First-principles data

[HSE06] α-LiMgN [#216]: calculated direct band gap = 3.637 eV [experiment: LiMgN (alloy, Fm-3m): band gap 3.3 eV]
[rVV10] ScInN2 [#129]: calculated direct band gap = 0.635 eV
[HSE06] ZnMg2N2 [#164]: calculated direct band gap = 1.956 eV
[GLLB-SC] BAlN2 [P3m1]: calculated direct band gap = 7.122 eV